{"formula": "stishovite (SiO2)", "sg": "No. 136", "xc": "GW (G₀W₀@PBE)", "calculated bandgap energy [eV]": 7.5, "observed": "optical gap 8.75 eV (single crystal, 290 K, optical absorption threshold)"}
{"formula": "K2NiF4-type Ca2SiO4", "sg": "I4/mmm", "xc": "DFT (LDA)", "electron effective mass [m_0]": 0.61}